Calculations on Sc4PAsBi2 (P2/m) (+5.4% shear strain between [010] and [001]) with HSE yield a computed bandgap energy of 0.00 eV.
Calculations on Nb2BP (P6_3/mmc, No. 194) with HISS yield a computed bandgap energy of 0.00 eV.
When unstrained CdGa2O4 (Fd-3m) is measured, the band gap is 3.5 eV (powder, diffuse reflectance). Calculations on CdGa2O4 (cadmium gallium oxide) (Fd-3m, No. 227) (cell parameters taken from ZnGa2O4) with HSE yield a computed bandgap energy of 4.05 eV.
Calculations on NaHS (P2_1/m, No. 11) with HISS+SOC yield a computed bandgap energy of 4.98 eV.
Calculations on AlGeO3 (P-31m, No. 162) (under 2.5 GPa pressure) with LAK yield a computed bandgap energy of 4.36 eV.
With optB88-vdW, we obtain for ZnSiSb2 (Pna2_1, No. 33) a computed bandgap energy of 0.53 eV.
With HISS, we obtain for La6Zn4AlSn intermetallic (I4/mmm, No. 139) a computed bandgap energy of 0.00 eV.
Measurements on unstrained AlAs (zincblende, F-43m) find a band gap of 2.13 eV (300 K). Calculations on NiAs-type AlAs (+2.4% biaxial strain parallel to (0001), zero out-of-plane strain) with optB88-vdW yield a computed bandgap energy of 0.00 eV.